DFT results

According to MS-PBEl, AlPS3Se [P1] (remark: doubtful) has a harmonic mean of the directional hole effective masses of 1.347 m_e.

According to rVV10, PtS2 [P6_3mc] (remark: doubtful: two programs disagree under rVV10) has a lattice contribution to the c-axis thermal conductivity at 300 K of 3.504 W m⁻¹ K⁻¹. As measured, PtS2 (P-3m1) has a thermal conductivity of 85.6 W/(m K) (film, 4 nm, in the basal plane, 295 K, optothermal Raman).